First-principles data

| Crystal | Symmetry | System | Functional | Remark | Volume [Å³ per atom] | measured |
|---|---|---|---|---|---|---|
| body-centered cubic germanium | #229 | under an applied pressure of 0.5 GPa | SCAN | - | 18.2 | Ge (Fd-3m) at ambient pressure: volume 22.63 Å³/atom (298 K, diffraction) |
| ordered Mg₀.₅Zn₀.₅WO₄ | #3 | -1% isotropic strain within the (001) plane | MACE-MPA-0 (machine-learned potential) | - | 11.4 | - |
| ordered CdS₀.₈₇₅Se₀.₁₂₅ | #156 | [1-100] axis strained uniaxially by +3% | PET-OMAD-S (machine-learned potential) | - | 25.3 | - |
| Mn₃VO₄F₃ | #146 | - | PBE+U | - | 21.1 | - |
| ordered AlP₀.₅As₀.₅ | #160 | +2% isotropic strain within the (0001) plane | PET-MAD-S 1.6 (machine-learned potential) | - | 22.4 | - |
| Ti₆AlSiC₄ | #187 | +3% isotropic strain within the (0001) plane | optB88-vdW | - | 13.0 | - |
| rutile titanium(IV) oxide | #136 | - | GGA-PBEsol | - | 10.3 | volume 10.40 Å³/atom (diffraction) |
| TaNbO5 | Cm | -1.5% biaxial strain in the (001) plane | PET-MAD-S 1.6 (machine-learned potential) | - | 17.2 | - |
| TaNb₂N₃ | #38 | - | MACE-MPA-0 (machine-learned potential) | - | 10.9 | - |
| calcium titanium trioxide | #38 | - | rigid-ion Morse (force field) | doubtful | 11.4 | CaTiO3 (Pnma): volume 11.18 Å³/atom (diffraction) |
| In₂BAlSb₄ | #115 | - | GGA-PBE | - | 29.9 | - |
| metallic silver | #229 | - | WC | - | 16.9 | Ag (Fm-3m): volume 17.05 Å³/atom (293 K, diffraction) |
| Ba2ZrMoO6 | Fm-3m | - | SevenNet-l3i5 (machine-learned potential) | - | 14.8 | - |
| ScTaMo₂ | #10 | - | GGA-PBE | - | 17.5 | - |
| cobalt digermanide | #64 | under an applied pressure of 8 GPa | PET-OMAD-S (machine-learned potential) | - | 13.3 | - |
| ordered Hf₀.₅Zr₀.₅VSi₂ | #25 | under an applied pressure of 10 GPa | SevenNet-l3i5 (machine-learned potential) | doubtful: it relaxed to a cell whose proportions differ from the given one's by over 8% | 14.8 | - |
| In4Te2SeS | P3m1 | -4.5% biaxial strain in the (0001) plane | PBE+D3(BJ) | - | 29.6 | - |
| ordered Cs₀.₅Rb₀.₅PbI₃ | #123 | under an applied pressure of 6 GPa | GGA-PBEsol | - | 39.6 | - |
| fct iron platinum | - | - | GGA-PBEsol | - | 13.5 | volume 13.80 Å³/atom (diffraction) |
| BaMgAgN | #216 | - | GGA-PBEsol | - | 20.8 | - |
| zinc metasilicate | #44 | initial space group Imm2 | GGA-PBEsol | - | 8.8 | ZnSiO3 (C2/c): volume 11.05 Å³/atom (diffraction) |
| Pt2AgIn | P4/mmm | - | MACE-MPA-0 (machine-learned potential) | - | 17.1 | - |
| WReSnSe₆ | #8 | -2% isotropic strain within the (001) plane | PBE+D3(BJ) | - | 20.8 | - |
| GeSi2C3 | P3m1 | - | MACE-MPA-0 (machine-learned potential) | - | 11.1 | - |
| ordered Hf₀.₅Zr₀.₅Se₂ | #166 | -1% isotropic strain within the (0001) plane | GGA-PBEsol | - | 20.8 | - |
| RuCoNiAl₃ | #156 | - | GGA-PBE | - | 12.4 | - |
| MoFe | #166 | - | SevenNet-l3i5 (machine-learned potential) | not the ground state | 13.7 | - |
| MoSeTe | P-6m2 | -4.5% biaxial strain in the (0001) plane | r²SCAN+D3(BJ) | - | 21.3 | - |
| CuBiCl₄ | #12 | - | PBE+D3(BJ) | - | 25.2 | - |
| cubic strontium titanium trioxide | #221 | - | CHGNet 0.3.0 (machine-learned potential) | - | 12.3 | volume 11.85 Å³/atom (diffraction) |
| ordered BiSbS₁.₅Se₁.₅ | #160 | under an applied pressure of 3 GPa | PBE+D3(BJ) | - | 24.3 | - |
| Fe₂Co₃Pt | #65 | -3% isotropic strain within the (001) plane | PET-OMat-S (machine-learned potential) | - | 12.2 | - |